PET-OMat-S (machine-learned potential) run on PtCu (Pmmn) finished: E_f = -0.11 eV/atom
HSE run on monoclinic WPO₅ (C2/c) finished: V/N = 12.9 Å³/atom; vs experiment: WPO5 (Pna21): volume 13.67 Å³/atom (diffraction)
r2SCAN+D3(BJ) run on cubic PbF₄ (lead tetrafluoride) (I4̄3m) (remark: doubtful: two programs disagree under rev-vdW-DF2) finished: calculated bandgap energy = 0.36 eV
BLYP+D3(BJ) run on rhombohedral AgAu₃Al₄O₈ (R3̄m) (remark: without LO-TO splitting) finished: maximum zone-center phonon frequency (no LO-TO splitting) = 703 cm⁻¹
GGA-PBEsol run on tetragonal Ba₂Zn₇Sn (P4̄m2) finished: calculated bandgap energy = 0.00 eV
SevenNet-0 (machine-learned potential) run on hexagonal YNi₄B (P6/mmm) finished: V/N = 12.4 Å³/atom
DFT-LDA run on tetragonal ordered BaZr₀.₅Ti₀.₅N₂ (P4mm) finished: calculated bandgap energy = 0.75 eV
PBEsol+SOC run on trigonal SrFeCr₂O₈ (P3̄m1) finished: magnetic moment per atom = 0.33 μB/atom
r²SCAN run on B1 indium phosphide, under biaxial strain of -1.5% in the (001) plane finished: calculated density = 5.959 g/cm^3, average nearest-neighbor distance = 2.707 Å, minimum first-shell coordination distance d_min of P = 2.707 Å, maximum first-shell bond length around phosphorus = 2.772 Å, strain perpendicular to the (001) plane = 0.872 %; vs experiment: unstrained InP (F-43m): density 4.787 g/cm³ (300 K)
HSE run on hexagonal ordered Ge₀.₇₅Si₀.₂₅C (P6̄m2) finished: calculated bandgap energy = 2.28 eV
r²SCAN run on trigonal CoAu₅In₂Bi₂ (P3m1) (remark: doubtful) finished: density of states within about 0.2 eV of the Fermi energy = 0.421 states/eV per atom
r²SCAN run on Sc3Co2Zn (P4/mmm), spins ferromagnetic finished: magnetic moment per atom = 0.12 μB/atom
r²SCAN run on orthorhombic CaLa₂CoBi (Imma), under biaxial strain of -0.5% in the (001) plane finished: V/N = 29.2 Å³/atom
HSE run on rhombohedral CsBrF₆ (cesium hexafluorobromate) (R3̄m) finished: calculated bandgap energy = 5.26 eV
r²SCAN run on tetragonal V₄Mo₃Ru (P4/mmm) finished: density of states within about 0.2 eV of the Fermi energy = 0.573 states/eV per atom
r²SCAN run on Ru2TaVO8 (Imm2), +2.4% biaxial strain in the (010) plane, other dimensions held finished: average nearest-neighbor distance = 1.947 Å, minimum first-shell coordination distance d_min of V = 1.840 Å, maximum first-shell bond length around vanadium = 2.095 Å
r2SCAN+rVV10 run on tetragonal HfMn₂Ni₉ (P4/mmm) (remark: doubtful: it includes the strain energy of another functional's geometry) finished: E_f = -0.28 eV/atom
GGA-PBEsol run on cubic VCo (Pm3̄m), uniaxial [111] strain of -1.5% finished: density of states within about 0.2 eV of the Fermi energy = 1.075 states/eV per atom, ⟨vF⟩ = 2.616 10⁵ m/s, degree of spin polarisation around EF = 66.90 %, highest spin moment of any atom = 1.178 Bohr magnetons, E_MCA (positive: easy axis, negative: easy plane) = 0.000 meV per atom, MAE per unit volume (positive for easy-axis anisotropy) = 0.005 MJ/m³
r2SCAN+rVV10 run on orthorhombic WSnO₄ (Pnna), under +4.5% shear between [001] and [100] (remark: doubtful) finished: direction-averaged hole mass mh (harmonic mean) = 1.938 mₑ
rigid-ion Morse (force field) run on cubic Mg₆GeO₈ (Fm3̄m), under biaxial strain of -1.6% in the (001) plane finished: V/N = 10.0 Å³/atom
GGA-PBEsol run on InAl2P3 (C2/m) (remark: doubtful) finished: electron effective mass m* = 0.21 mₑ
HSE run on orthorhombic Cu₃AsTe₄ (Pmn2₁), under biaxial strain of -1.5% in the (001) plane finished: calculated bandgap energy = 0.00 eV
r²SCAN run on V5Ru4Ir (P4/mmm) finished: E_f = -0.30 eV/atom
GGA-PBEsol run on Cr4MgGa (P4/nmm) (remark: not the ground state; doubtful) finished: density of states within about 0.4 eV of the Fermi energy = 0.676 states/eV per atom, degree of spin polarisation around EF = 5.39 %, Voigt–Reuss–Hill shear modulus = 86.38 GPa, E_Hill = 215.1 GPa, elastic modulus C11 = 281.7 GPa, elastic modulus C12 = 90.65 GPa